DFT results

trigonal BaMg2Sb2 (P-3m1, trigonal); GGA-PBE; elastic stiffness constant C33 65.18 GPa; elastic stiffness constant C44 26.30 GPa; Poisson's ratio νH in the Hill approximation 0.227; longitudinal sound velocity vl (polycrystalline) 3.986 km s⁻¹; S-wave velocity of the polycrystalline material 2.368 km s⁻¹; Debye characteristic temperature from elastic data 243.3 K
trigonal Ba3ZrHf2O9 (P-3m1, trigonal); GGA-PBEsol; elastic stiffness constant C33 287.0 GPa; elastic stiffness constant C44 114.4 GPa
tetragonal TaN (tantalum nitride) (I41md, tetragonal); GGA-PBEsol; elastic stiffness constant C33 707.7 GPa; elastic stiffness constant C44 249.8 GPa; Poisson's ratio νH in the Hill approximation 0.202; longitudinal sound velocity vl (polycrystalline) 6.901 km s⁻¹; S-wave velocity of the polycrystalline material 4.218 km s⁻¹; Debye characteristic temperature from elastic data 630.1 K
2H-tungsten diselenide (P63/mmc, hexagonal); rev-vdW-DF2; elastic stiffness constant C33 48.94 GPa; elastic stiffness constant C44 16.62 GPa; Poisson's ratio νH in the Hill approximation 0.202 [measured: WSe2 (2H, P63/mmc): C33 = 52.1 GPa (few layers, 300 K, Raman spectroscopy with linear chain analysis), C44 = 18.6 GPa (few layers, 300 K, Raman spectroscopy with linear chain analysis)]
trigonal TiSiC2 (P3m1, trigonal); GGA-PBE; elastic stiffness constant C33 350.9 GPa; elastic stiffness constant C44 33.07 GPa; Poisson's ratio νH in the Hill approximation 0.331; longitudinal sound velocity vl (polycrystalline) 8.843 km s⁻¹; S-wave velocity of the polycrystalline material 4.449 km s⁻¹; Debye characteristic temperature from elastic data 651.9 K
tetragonal Ba2SrZr3O9 (P4/mmm, tetragonal); GGA-PBE; elastic stiffness constant C33 297.1 GPa; elastic stiffness constant C44 78.20 GPa
trigonal MgCdHgTe3 (P3m1, trigonal); r²SCAN; elastic stiffness constant C33 64.23 GPa; elastic stiffness constant C44 11.96 GPa; Poisson's ratio νH in the Hill approximation 0.343; longitudinal sound velocity vl (polycrystalline) 3.179 km s⁻¹; S-wave velocity of the polycrystalline material 1.555 km s⁻¹; Debye characteristic temperature from elastic data 159.4 K
rhombohedral ScTaC2 (R-3m, rhombohedral); GGA-PBEsol; elastic stiffness constant C33 454.8 GPa; elastic stiffness constant C44 189.9 GPa
tetragonal Bi2O2Te (bismuth oxytelluride) (I4/mmm, tetragonal); GGA-PBEsol; elastic stiffness constant C33 104.2 GPa; elastic stiffness constant C44 33.20 GPa
InBPAs (R3m); PBE+D3(BJ); elastic stiffness constant C33 213.9 GPa; elastic stiffness constant C44 40.34 GPa; Poisson's ratio νH in the Hill approximation 0.259; empirically estimated Vickers hardness 6.909 GPa; longitudinal sound velocity vl (polycrystalline) 5.358 km s⁻¹; S-wave velocity of the polycrystalline material 3.054 km s⁻¹
hexagonal B6N5P (P-62m, hexagonal); GFN1-xTB (tight binding); elastic stiffness constant C33 17.75 GPa; elastic stiffness constant C44 2.29 GPa
tetragonal BaCaHf2O6 (P4/mmm, tetragonal); GGA-PBEsol; elastic stiffness constant C33 365.3 GPa; elastic stiffness constant C44 66.94 GPa; Poisson's ratio νH in the Hill approximation 0.269; longitudinal sound velocity vl (polycrystalline) 6.318 km s⁻¹; S-wave velocity of the polycrystalline material 3.550 km s⁻¹; Debye characteristic temperature from elastic data 489.6 K
magnesium metagermanate ilmenite; PBE+D3(BJ); elastic stiffness constant C33 271.7 GPa; elastic stiffness constant C44 80.66 GPa; Poisson's ratio νH in the Hill approximation 0.256; longitudinal sound velocity vl (polycrystalline) 7.782 km s⁻¹; S-wave velocity of the polycrystalline material 4.455 km s⁻¹; Debye characteristic temperature from elastic data 681.9 K [measured: longitudinal speed of sound = 7.97 km/s (ilmenite structure, polycrystal), transverse speed of sound = 4.21 km/s (ilmenite structure, polycrystal)]
Ge7Si3 (R3m); GFN1-xTB (tight binding); elastic stiffness constant C33 132.9 GPa; elastic stiffness constant C44 33.61 GPa
wurtzite cadmium telluride (P63mc, hexagonal), wurtzite starting geometry; GGA-PBEsol; elastic stiffness constant C33 70.03 GPa; elastic stiffness constant C44 11.64 GPa; Poisson's ratio νH in the Hill approximation 0.350; longitudinal sound velocity vl (polycrystalline) 3.202 km s⁻¹; S-wave velocity of the polycrystalline material 1.537 km s⁻¹; Debye characteristic temperature from elastic data 158.4 K [measured: CdTe (F-43m): Poisson's ratio = 0.4, Debye temperature = 160 K (calorimetric, limit T to 0 K); CdTe (zincblende, F-43m): longitudinal speed of sound = 3.4 km/s (300 K), transverse speed of sound = 1.7 km/s (300 K)]
tetragonal ordered Ge0.75Si0.25 (P-4m2, tetragonal); GGA-PBEsol; elastic stiffness constant C33 125.4 GPa; elastic stiffness constant C44 64.85 GPa; Poisson's ratio νH in the Hill approximation 0.212; empirically estimated Vickers hardness 7.973 GPa; longitudinal sound velocity vl (polycrystalline) 5.577 km s⁻¹; S-wave velocity of the polycrystalline material 3.372 km s⁻¹
A-type lanthanum oxide; GGA-PBE; elastic stiffness constant C33 133.5 GPa; elastic stiffness constant C44 57.23 GPa
tetragonal SiO2 (silica) (I41/amd, tetragonal); GGA-PBE; elastic stiffness constant C33 344.5 GPa; elastic stiffness constant C44 164.1 GPa
trigonal ordered Ga0.5Al0.5N (P3m1, trigonal), in the unit cell of InAlN2; GGA-PBEsol; elastic stiffness constant C33 222.0 GPa; elastic stiffness constant C44 85.95 GPa; Poisson's ratio νH in the Hill approximation 0.096; longitudinal sound velocity vl (polycrystalline) 7.372 km s⁻¹; S-wave velocity of the polycrystalline material 4.930 km s⁻¹; Debye characteristic temperature from elastic data 683.8 K
trigonal ordered AlSe0.5S0.5 (P-3m1, trigonal); LDA; elastic stiffness constant C33 37.44 GPa; elastic stiffness constant C44 8.50 GPa; Poisson's ratio νH in the Hill approximation 0.255
Ga3AlP4 (P-4m2); GGA-PBE; elastic stiffness constant C33 125.4 GPa; elastic stiffness constant C44 63.34 GPa; Poisson's ratio νH in the Hill approximation 0.236; empirically estimated Vickers hardness 7.591 GPa; longitudinal sound velocity vl (polycrystalline) 6.370 km s⁻¹; S-wave velocity of the polycrystalline material 3.745 km s⁻¹
CuAu-I-type GaSb0.5As0.5; r²SCAN; elastic stiffness constant C33 99.18 GPa; elastic stiffness constant C44 45.95 GPa; Poisson's ratio νH in the Hill approximation 0.238; empirically estimated Vickers hardness 5.828 GPa; longitudinal sound velocity vl (polycrystalline) 4.555 km s⁻¹; S-wave velocity of the polycrystalline material 2.671 km s⁻¹
trigonal Pb3SSe2 (P-3m1, trigonal); GGA-PBEsol; elastic stiffness constant C33 57.52 GPa; elastic stiffness constant C44 29.99 GPa; Poisson's ratio νH in the Hill approximation 0.369; longitudinal sound velocity vl (polycrystalline) 2.873 km s⁻¹; S-wave velocity of the polycrystalline material 1.310 km s⁻¹; Debye characteristic temperature from elastic data 150.9 K
tetragonal Pb3S2Se (I4/mmm, tetragonal); GGA-PBEsol; elastic stiffness constant C33 143.8 GPa; elastic stiffness constant C44 18.44 GPa; Poisson's ratio νH in the Hill approximation 0.267; longitudinal sound velocity vl (polycrystalline) 3.539 km s⁻¹; S-wave velocity of the polycrystalline material 1.994 km s⁻¹; Debye characteristic temperature from elastic data 221.2 K
wurtzite aluminum antimonide; r²SCAN; elastic stiffness constant C33 119.4 GPa; elastic stiffness constant C44 25.56 GPa; Poisson's ratio νH in the Hill approximation 0.261; empirically estimated Vickers hardness 4.792 GPa; longitudinal sound velocity vl (polycrystalline) 4.846 km s⁻¹; S-wave velocity of the polycrystalline material 2.756 km s⁻¹ [measured: AlSb (F-43m): Poisson's ratio = 0.268 (isotropic average of measured elastic constants), longitudinal speed of sound = 4.91 km/s, transverse speed of sound = 2.84 km/s; AlSb (zinc blende, F-43m): microindentation hardness = 400 kgf/mm² (20 g load, PMT-3 microhardness tester)]
GaAlSb2 (P-4m2); GGA-PBEsol; elastic stiffness constant C33 81.83 GPa; elastic stiffness constant C44 38.11 GPa; Poisson's ratio νH in the Hill approximation 0.264; empirically estimated Vickers hardness 4.556 GPa; longitudinal sound velocity vl (polycrystalline) 4.381 km s⁻¹; S-wave velocity of the polycrystalline material 2.482 km s⁻¹ [measured: Al0.5Ga0.5Sb (alloy, F-43m): Knoop hardness = 335 kgf/mm² (polycrystal)]
rutile tin dioxide; GGA-PBEsol; elastic stiffness constant C33 409.7 GPa; elastic stiffness constant C44 90.89 GPa; Poisson's ratio νH in the Hill approximation 0.300 [measured: C33 = 449.6 GPa (single crystal), C44 = 103.1 GPa (single crystal, 300 K), Poisson's ratio = 0.294 (rutile, 298 K, Hill average from single-crystal constants, ultrasonic pulse)]
tetragonal Mg2AsH (P4/mmm, tetragonal); GGA-PBE; elastic stiffness constant C33 145.6 GPa; elastic stiffness constant C44 24.51 GPa; Poisson's ratio νH in the Hill approximation 0.226; longitudinal sound velocity vl (polycrystalline) 5.996 km s⁻¹; S-wave velocity of the polycrystalline material 3.567 km s⁻¹; Debye characteristic temperature from elastic data 458.3 K
tetragonal ordered Sc0.75In0.25N (P4/mmm, tetragonal); r²SCAN; elastic stiffness constant C33 356.6 GPa; elastic stiffness constant C44 155.2 GPa; Poisson's ratio νH in the Hill approximation 0.215; longitudinal sound velocity vl (polycrystalline) 8.594 km s⁻¹; S-wave velocity of the polycrystalline material 5.176 km s⁻¹; Debye characteristic temperature from elastic data 748.6 K
hexagonal Hf3AlC2 (P63/mmc, hexagonal), in the unit cell of Ti3AlC2; r²SCAN; elastic stiffness constant C33 525.4 GPa; elastic stiffness constant C44 203.6 GPa; Poisson's ratio νH in the Hill approximation 0.258; longitudinal sound velocity vl (polycrystalline) 6.687 km s⁻¹; S-wave velocity of the polycrystalline material 3.817 km s⁻¹; Debye characteristic temperature from elastic data 541.9 K
hexagonal ScY2AlO6 (P-6m2, hexagonal); GGA-PBE; elastic stiffness constant C33 239.0 GPa; elastic stiffness constant C44 97.43 GPa; Poisson's ratio νH in the Hill approximation 0.300; longitudinal sound velocity vl (polycrystalline) 7.606 km s⁻¹; S-wave velocity of the polycrystalline material 4.064 km s⁻¹; Debye characteristic temperature from elastic data 576.4 K
α-quartz germanium dioxide; GGA-PBEsol; elastic stiffness constant C33 101.9 GPa; elastic stiffness constant C44 30.80 GPa; Poisson's ratio νH in the Hill approximation 0.234; longitudinal sound velocity vl (polycrystalline) 4.050 km s⁻¹; S-wave velocity of the polycrystalline material 2.385 km s⁻¹; Debye characteristic temperature from elastic data 329.4 K [measured: C33 = 118 GPa (single crystal, Brillouin scattering), C44 = 38.6 GPa (single crystal, Brillouin scattering), longitudinal speed of sound = 4.1 km/s (α-quartz, polycrystal), transverse speed of sound = 2.55 km/s (α-quartz, polycrystal); GeO2 (amorphous): Poisson's ratio = 0.192, Debye temperature = 309 K (low-temperature limit)]